First-principles data

- GeSi2N4 (P-3): r2SCAN ρ_calc 3.99 g cm⁻³, ΔE vs. competing phases 12 meV per atom, cohesive energy (E_coh) 5.52 eV atom⁻¹
- CuZr2O5 (P-1, triclinic): r2SCAN max. atomic moment 0.61 μ_B, Js 0.00 T, min(E_non-FM) − EFM -60.1 meV per magnetic atom
- LiCo2MoN4 (I-42m, tetragonal), (101) slab: r2SCAN surface energy σ 1.13 J/m^2
- Zn3ScN3 (P6_3/mcm, hexagonal): r2SCAN ρ_calc 5.25 g cm⁻³, ΔE vs. competing phases 191 meV per atom, cohesive energy (E_coh) 3.71 eV atom⁻¹
- Ta4Mn5CoAl2 (P-4m2, tetragonal): r2SCAN with spin-orbit coupling in second variation r2SCAN m_orb at the site with the largest local moment -0.006 μ_B
- ZnAl2SiO6 (P2_1/c, monoclinic): r2SCAN E_f -2.84 eV atom⁻¹
- Zn2SnSb2 (C2/m), (60-1) surface: r2SCAN+rVV10 surface energy σ 0.56 J/m^2
- LiMgIrH6 (F-43m, cubic): r2SCAN magnetic moment 0.00 μB/atom
- orthorhombic Mn2B (Fddd), (012) surface: r2SCAN electron work function 4.44 eV
- AlBO3 (aluminum orthoborate) (Pbcn, orthorhombic): r2SCAN bulk modulus B 229 GPa [experiment: AlBO3 (R-3c): bulk modulus = 207.2 GPa (synchrotron powder XRD in a diamond anvil cell at room temperature)]
- NiTh4N3 (Cmcm, orthorhombic): r2SCAN shear modulus G 70 GPa, Young modulus 181 GPa
- ScV3O6 (P1): r2SCAN+U E_f -2.85 eV atom⁻¹
- Ni2Bi (I4/mmm, tetragonal): r2SCAN+rVV10 E_f 0.27 eV atom⁻¹
- BeSiAsP (Cc, monoclinic): derived from diffusion Monte Carlo on cohesion (with LDA's fixed nodes) and from the RPA on formation and cohesion (on r2SCAN's orbitals) cohesive-energy deficit in the random-phase approximation (RPA) 0.09 eV atom⁻¹
- CdGaBiSe (P-6m2, hexagonal): r2SCAN+D4 E_f -0.10 eV atom⁻¹
- AgCu2SbO4 (P-1, triclinic): r2SCAN+rVV10 cell volume per atom 13.8 A^3/atom
- V(AsO4)F (P2_12_12_1, orthorhombic): r2SCAN+U+rVV10 max. atomic moment 0.80 μ_B, min(E_non-FM) − EFM 2 meV per magnetic atom
- CuTi3O6 (Pmma, orthorhombic), without spin polarization: r2SCAN+U cell volume per atom 11.6 A^3/atom
- Ba4CaGe (P4/nmm, tetragonal): r2SCAN cell volume per atom 49.4 A^3/atom
- La2FeRhO6 (P2_1/c, monoclinic): r2SCAN+U E_f -2.67 eV atom⁻¹
- MnMoTeO6 (P2_12_12, orthorhombic): r2SCAN maximal altermagnetic spin-splitting energy 0.08 eV, average altermagnetic spin splitting 0.019 eV, energy by which the lowest altermagnetic ordering is favored over its best non-AM competitor 0.0 meV per magnetic atom
- FeIn2Se3S (P2_1/m, monoclinic): r2SCAN+rVV10 ρ_calc 5.19 g cm⁻³, cohesive energy (E_coh) 3.65 eV atom⁻¹
- Cd7CoCr22S40 (Cm, monoclinic), (001) slab: r2SCAN surface energy σ 0.74 J/m^2
- Cs6MgSn8 (Pa-3, cubic), (111) slab: r2SCAN valence band maximum below the vacuum level 2.55 eV
- Cu6ZnSn (P2_1/m, monoclinic): r2SCAN calculated band gap Eg 0.00 eV
- HfV2Co (Cm): r2SCAN E_f -0.07 eV atom⁻¹
- MnSc2HfSe6 (P-3m1, trigonal): r2SCAN+rVV10 E_f -1.60 eV atom⁻¹
- AgZnInSe3 (Cm, monoclinic): r2SCAN+rVV10 calculated band gap Eg 0.37 eV
- Fe8Al (R-3, rhombohedral), (22-43) slab: r2SCAN electron work function 3.75 eV
- NiGaO3 (Ibca): r2SCAN+U magnetic moment 0.20 μB/atom
- TiMn (Pm-3m, cubic), double counting: fixed, bands: pbesol, kelvin: 600: PBEsol+DMFT at 600 K with a fixed double counting, paramagnetic DMFT gap in the paramagnetic phase 0.0 eV, DMFT mass enhancement 1.55, DMFT-calculated electronic heat capacity coefficient per f.u. 10.9 mJ/(mol K²), largest dynamically screened local magnetic moment along a single axis in the paramagnetic phase (DMFT) 0.64 μ_B, largest equal-time local moment ⟨m_z²⟩^(1/2) from dynamical mean-field theory (DMFT) 2.07 μ_B
- SnIr2O7 (P4_2/mmc, tetragonal): r2SCAN+rVV10 cell volume per atom 13.0 A^3/atom